First-principles data

Formula  Symmetry  System  Functional  Remark  Result  experiment
Au2As2S3TeSe2  Cm  on the lattice of Ag2As2S3TeSe2  GGA-PBE  -  electronic density of states near the Fermi level (within about 0.2 eV) 0.327 states/eV per atom  -
GaAlTe2  -  sheet, +1.6% biaxial strain in its plane  GGA-PBEsol  doubtful  ionization energy 5.5 eV  -
TiYO3  P3m1  at 20 GPa  PET-OMat-S (machine-learned potential)  -  average volume per atom 11 A^3/atom  TiYO3 (Pnma) at ambient pressure: volume 11.55 Å³/atom (293 K, diffraction)
Ca2BiTaO6  I4/m  at 4 GPa  HSE06@PBE  -  computed band gap 3.5 eV  -
Hf2ZrTiO8  P-42m  -1.5% biaxial strain in the (001) plane, other dimensions held  GGA-PBE  -  computed direct gap E_g,dir 3.552 eV  -
10H-carborundum  P3m1  +2.4% uniaxial strain along [1-100]  PET-MAD-S 1.6 (machine-learned potential)  -  strain energy 7.993 meV/atom; σ (uniaxial, tension positive) 10.14 GPa  -
NbWAsP3  Cm  at 16 GPa  GGA-PBEsol  -  electronic density of states near the Fermi level (within about 0.2 eV) 0.349 states/eV per atom  -
gallium antimonate  P3121  -  WC  doubtful: it includes the strain energy of another functional's geometry  E_form -1.2 eV atom⁻¹  -
CdAl2Te4  Fd-3m  -  GGA-PBE  -  orientationally averaged effective hole mass (harmonic average) 0.421 m₀; G_H 18.45 GPa; Hill-averaged Young's modulus 48.88 GPa; elastic stiffness coefficient c11 58.27 GPa; elastic stiffness coefficient c12 40.73 GPa  -
ScZnInC2  P-4m2  -  GGA-PBE  -  E_form 0.5 eV atom⁻¹  -
PdNi3  R-3m  -  EAM (force field)  -  G_H 59.56 GPa; Hill-averaged Young's modulus 158.1 GPa; elastic stiffness coefficient c11 253.6 GPa; elastic stiffness coefficient c12 113.2 GPa; elastic stiffness coefficient c13 93.73 GPa; elastic stiffness coefficient c33 263.8 GPa  -
Heusler Co2MnGa  Fm-3m  -  r2SCAN meta-GGA  -  average volume per atom 11 A^3/atom  -
MgCd3Zn4O8  P3m1  -  GGA-PBEsol  -  orientationally averaged effective hole mass (harmonic average) 0.268 m₀  -
Co2SiGe  P4/mmm  -2% uniaxial strain along [110]  PET-OMat-S (machine-learned potential)  -  average volume per atom 12 A^3/atom  -
Ga2AlSbAs2  Cm  -  GGA-PBEsol  -  average volume per atom 25 A^3/atom  -
Ga2AlP3  Cmc21  +2.4% biaxial strain in the (100) plane  HSE06@PBE  -  computed direct gap E_g,dir 2.348 eV  -